First-principles data

Be5C4MgSi (P-42m)
functional: r2SCAN
density: 2.60 g/cc
cohesive energy: 4.84 eV atom⁻¹

O2Si (P21/c)
functional: PBE
theoretical smallest direct band-gap energy E_g,dir: 5.38 eV
lab value: O2Si (P42/mnm): optical gap = 8.75 eV (single crystal, 290 K, optical absorption threshold)

F8PdTi (C2)
functional: r²SCAN+rVV10
density: 4.21 g/cc
decomposition energy ΔE_d (compound minus competing phases): 6 meV/atom
cohesive energy: 4.16 eV atom⁻¹

Li3Se4Ta (P-43m)
functional: PBE
density: 3.42 g/cc
decomposition energy ΔE_d (compound minus competing phases): -19 meV/atom
cohesive energy: 3.98 eV atom⁻¹

Cu3VO4 (I-42m)
functional: r²SCAN+rVV10
density: 5.59 g/cc
decomposition energy ΔE_d (compound minus competing phases): 64 meV/atom
cohesive energy: 4.95 eV atom⁻¹

FeO (R-3m)
functional: r²SCANh
V/N: 9.9 Å^3/atom
lab value: volume = 10.07 Å³/atom (8 K, diffraction)

Br2CrF2K (P2/c)
functional: r²SCAN+U
remark: the magnetic order is undecided
magnetization M: 0.50 Bohr magnetons per atom

Ni12P7Zn2 (P-6)
functional: r2SCAN
V/N: 11.6 Å^3/atom

ClCuHgS (Pmma)
functional: DD-r²SCANH with spin-orbit coupling
theoretical band gap: 2.49 eV
lab value: ClCuHgS (orthorhombic): band gap = 1.52 eV (298 K)

GaGdO6W (P321)
functional: r²SCAN+U
ΔH_f: -2.67 eV atom⁻¹

B4C4LaY (P4/m)
functional: r2SCAN
magnetization M: 0.00 Bohr magnetons per atom

F9K2Ni2 (P1)
functional: r²SCAN+U
remark: the magnetic order is undecided
maximum atomic magnetic moment μ_max: 0.88 μB
spontaneous magnetization: 0.06 T
energy by which FM order is favored over the best competing order: 1 meV per magnetic atom